Calculated properties

| Compound | Space group | System | experiment | Theory | Remark | Result |
|---|---|---|---|---|---|---|
| amorphous InGaZnO4 (cooled at 270 K/ps) | - | O atom (bonded to 2 In, 1 Ga and 1 Zn; 2.93 Å from the defect) at an O vacancy holding one H (charge -1; as H on metal; the missing O was bonded to 2 In and 2 Zn; nearest metals Zn at 1.8 Å, In at 2.1 Å, Zn at 2.1 Å, In at 2.4 Å and Ga at 3.3 Å) | - | HSE06 on r2SCAN geometries | such values missed their lab check; a learned potential made the glass; it may ionize in a larger cell; metals trap two of the electrons, and in HSE06 such forms are almost never as stable as charge +1 | C_Q(¹⁷O) -1.93 MHz |
| RuAl | Pm-3m | slip by [001] on (100) | - | DFT (r2SCAN) | not checked against measurements; this method probably overstates the magnetism | unstable stacking energy, atoms relaxed only perpendicular to the fault plane 2020 mJ/m²; fractional slip displacement at the energy maximum, relaxed only along the plane normal 0.5; peak restoring shear stress from the GSFE curve, normal-only relaxation 22.80 GPa |
| Li3 Tl1 | Fm-3m, No. 225 | - | a = 6.671 Å (diffraction) | RPBE | - | a 6.795 Å |
| zinc-blende silicon carbide | - | S_C, defect charge of +2 | - | r2SCAN + T-matrix | not checked against measurements; the defect's scattering is probably a little low; a weak resonance can come from the cell's size | phonon-scattering resonance frequency f_res 7.4 THz |
| gas-phase reaction NiCp(allyl) → NiCp + allyl | - | - | - | CCSD(T)//PBE0-D3(BJ) | not checked against measurements; a large T1 diagnostic; the program warned about an electronic state | bond dissociation enthalpy at 298 K 358.6 kJ mol⁻¹ |
| clean TiN(100) | - | reaction Ru(EtCp)2 → C14H17Ru* + H* (by C-H scission, with the H going to the surface's N; Ru(EtCp)2 = bis(ethylcyclopentadienyl)ruthenium), in-plane cell area 1.16 nm², pressure of the gas 10 Pa | - | transition-state theory on r2SCAN+rVV10 | this method missed its lab check on sticking probabilities; crowded by its periodic images; its electronic state is in doubt; the product can fall back, so it assumes a further step that takes 1 s; with estimated vibrations | log10(r_net / s⁻¹) per site at 150 °C, competing reactions neglected -9.2; log10(r_net / s⁻¹) per site at 250 °C, competing reactions neglected -10.2; log10(r_net / s⁻¹) per site at 350 °C, competing reactions neglected -10.8; log10(r_net / s⁻¹) per site at 450 °C, competing reactions neglected -11.2 |
| adsorbed PH2 on Ir(111) | - | - | - | rev-vdW-DF2 | - | d_min(P–Ir), adsorbate P to surface Ir 2.28 Å; adsorbate P–H bond length 1.42 Å |
| third transition state in the aqueous cleavage of the Si-Si bond of Si(OH)-Si across the dimer of a nine-atom cage cut from Si(100) and capped with H (a cluster model of silicon) by HF2⁻ | - | 3 further explicit waters, etchant at 1 mol/L, associative path; at this point: H transfer | - | B3LYP-D4/C-PCM | - | length of the Si–Si bond to the leaving group 3.943 Å; imag. freq. (abs. value) 945 cm^-1 |
| TiO2/SnO2 superlattice (rutile phase, (100) stacking) | - | alternating 1 and 3 cation planes, zero stress, space group P2 | - | DD-PBE0 on r2SCAN+rVV10 geometries | not checked against measurements | calculated energy band gap 3.74 eV |
| bare Mo(110) | - | Mo(CO)6 adsorbed on a full inhibitor layer of pyridine (bound by pyridine → C5H4N* + ½ H2; 4.6 per nm²), less one molecule per cell,, 1.54 nm² cell | - | optB88-vdW//r2SCAN+rVV10 | not checked against measurements; it binds more strongly between the inhibitors | molecular ΔE_ads (negative for binding) -0.58 eV |
| amorphous In-Ga-Zn oxide (In:Ga:Zn = 2:1:1) | - | O atom (bonded to 3 Ga at 1.87 to 1.93 Å), defect-free, quenched sample 3 | - | HSE06 on r2SCAN geometries | such values missed their lab check; a learned potential made the glass | C_Q(¹⁷O) 4.41 MHz |
| clean W(110) | - | tricarbonyl(cycloheptatriene)molybdenum adsorbed on a full inhibitor layer of acetic acid (bound by AcOH → C2H3O2* + ½ H2; 7.4 per nm²), slab cell with a surface area of 1.48 nm² | - | transition-state theory on r2SCAN+rVV10 | not checked against measurements; with estimated vibrations | Arrhenius activation energy Ea,des for desorption of the intact molecule, T = 250 °C 0.56 eV; log10(A_des / s⁻¹) for molecular desorption at 250 °C 17.9; lg(k_des/s⁻¹), molecular desorption, T = 150 °C 11.3; lg(k_des/s⁻¹), molecular desorption, T = 250 °C 12.6 |